Computed values

Al<sub>3</sub>Ti<sub>6</sub>CN<sub>2</sub> (space group C2/m, monoclinic)
functional: PBEsol
bulk modulus B: 152 GPa

NiAs-type MgS
functional: PBEsol
cell volume per atom: 17.5 Å^3/atom
experimental value: MgS (Fm-3m): volume = 17.61 Å³/atom (diffraction)

MgSO<sub>4</sub> (space group I4<sub>1</sub>/amd, tetragonal)
functional: PBEsol
VRH shear modulus G: 48.19 GPa
Young's modulus (Voigt–Reuss–Hill average): 123.8 GPa
C<sub>11</sub>: 145.4 GPa
C<sub>12</sub>: 28.43 GPa
C<sub>13</sub>: 82.25 GPa

Al<sub>4</sub>Mo<sub>2</sub>Y (space group I4/mmm, tetragonal)
functional: mBEEF
E<sub>form</sub>: -0.41 eV atom⁻¹

Cu<sub>3</sub>Pd (space group I4/mmm, tetragonal)
functional: PBEsol
E<sub>form</sub>: -0.08 eV atom⁻¹

Zr<sub>2</sub>HfS<sub>2</sub>Se<sub>4</sub> (space group P3m1, trigonal), (0001)-plane biaxial strain: -1.5%
functional: r2SCAN+D3(BJ)
cell volume per atom: 23.9 Å^3/atom

In<sub>3</sub>GaN<sub>3</sub>As (space group P3m1, trigonal)
functional: PBEsol
cell volume per atom: 16.9 Å^3/atom

tetragonal TiPbO<sub>3</sub>, (110)-plane biaxial strain: +3%
functional: GLLB-SC
calculated minimum vertical band gap: 4.066 eV

Cd4SSeTe2 (space group P-42m)
functional: GW (G₀W₀@HSE06)
calculated minimum vertical band gap: 1.540 eV

Y<sub>3</sub>In<sub>2</sub>Sc<sub>2</sub>N<sub>7</sub> (space group R3m, rhombohedral)
functional: r2SCAN
m<sub>e</sub>*: 0.47 m₀

Co4Al3Sn (space group P4/mmm)
functional: LDA
average DOS within approximately ±0.2 eV of the Fermi level: 0.524 states/eV per atom

Cu<sub>2</sub>AgMg (space group P4/mmm, tetragonal)
functional: PBEsol
elastic Debye temperature θ<sub>D</sub>: 319.7 K

Sn<sub>3</sub>Ge<sub>2</sub>Pb (space group I-4m2, tetragonal)
functional: PBEsol
cell volume per atom: 31.6 Å^3/atom

hexagonal FeGe
functional: r2SCAN+rVV10
E<sub>form</sub>: -0.01 eV atom⁻¹

Ir<sub>3</sub>NbSi<sub>4</sub> (space group R3, rhombohedral)
functional: PBEsol
remark: without LO-TO splitting
highest phonon wavenumber at q = 0 (without LO–TO splitting): 429 cm-1

TlCaO<sub>6</sub>I (space group P312, trigonal), lattice fixed to that of BaTlO<sub>6</sub>I
functional: HSE06
calculated minimum vertical band gap: 2.873 eV

Sn<sub>2</sub>Ir<sub>2</sub>Mg (space group P-3m1, trigonal)
functional: vdW-DF-cx
average DOS within approximately ±0.2 eV of the Fermi level: 0.400 states/eV per atom

ZnKP (space group P6<sub>3</sub>/mmc, hexagonal)
functional: HSE06
calculated bandgap energy: 1.71 eV

Au<sub>2</sub>Rb<sub>2</sub>Cs<sub>2</sub>HCl (space group P2/m, monoclinic)
functional: HSE06
calculated bandgap energy: 2.78 eV

CdZn2SeTe2 (space group P3m1)
functional: TM
m<sub>e</sub>*: 0.10 m₀

Ni<sub>2</sub>PtMn (space group I-4m2, tetragonal)
functional: PET-OMat-S (machine-learned potential)
highest Γ-point phonon frequency of the simulation cell: 259.1 cm-1

Pb<sub>3</sub>O<sub>4</sub> (space group P2<sub>1</sub>/c, monoclinic)
functional: HSE06
calculated bandgap energy: 3.03 eV
experimental value: Pb3O4 (red lead, P42/mbc): band gap = 2.14 eV

AlGa<sub>4</sub>Sb<sub>4</sub>As (space group Imm2, orthorhombic)
functional: PET-OMat-S (machine-learned potential)
elastic Debye temperature θ<sub>D</sub>: 264.2 K

Sc<sub>3</sub>C<sub>2</sub> (space group P-3m1, trigonal)
functional: r2SCAN+rVV10
average DOS within approximately ±0.2 eV of the Fermi level: 0.358 states/eV per atom

In<sub>2</sub>ZrSi (space group I4/mmm, tetragonal)
functional: PBEsol+SOC
average DOS within approximately ±0.2 eV of the Fermi level: 0.565 states/eV per atom
mean Fermi velocity ⟨v<sub>F</sub>⟩: 5.095 10⁵ m/s

SiGe (space group Imm2, orthorhombic)
functional: r2SCAN
lattice constant a: 3.919 Å
unit cell dimension b: 6.777 Å
c-axis length: 6.785 Å
volumetric mass density: 3.712 g/cm3
average distance from each atom to its closest neighbor: 2.378 Å
minimum first-shell distance around Si: 2.369 Å

NbTiHf<sub>2</sub>N<sub>4</sub> (space group P2/m, monoclinic)
functional: PBEsol
elastic Debye temperature θ<sub>D</sub>: 608.2 K

SnCaF<sub>6</sub> (space group P312, trigonal), under 4 GPa
functional: LDA
cell volume per atom: 13.0 Å^3/atom

CrV<sub>2</sub>Nb<sub>3</sub> (space group Cmmm, orthorhombic)
functional: PBEsol
cell volume per atom: 15.0 Å^3/atom

Si<sub>2</sub>Sn (space group P4/nmm, tetragonal)
functional: PBEsol
ρλ figure of merit for c-axis transport: 538.7 10⁻¹⁶ Ω m²

Zn<sub>2</sub>Zr<sub>3</sub>HfN<sub>2</sub> (space group Cm, monoclinic)
functional: HSE06
E<sub>form</sub>: -1.04 eV atom⁻¹

TlAg<sub>2</sub>NaCl<sub>6</sub> (space group R3, rhombohedral)
functional: vdW-DF3-opt2
m<sub>e</sub>*: 0.44 m₀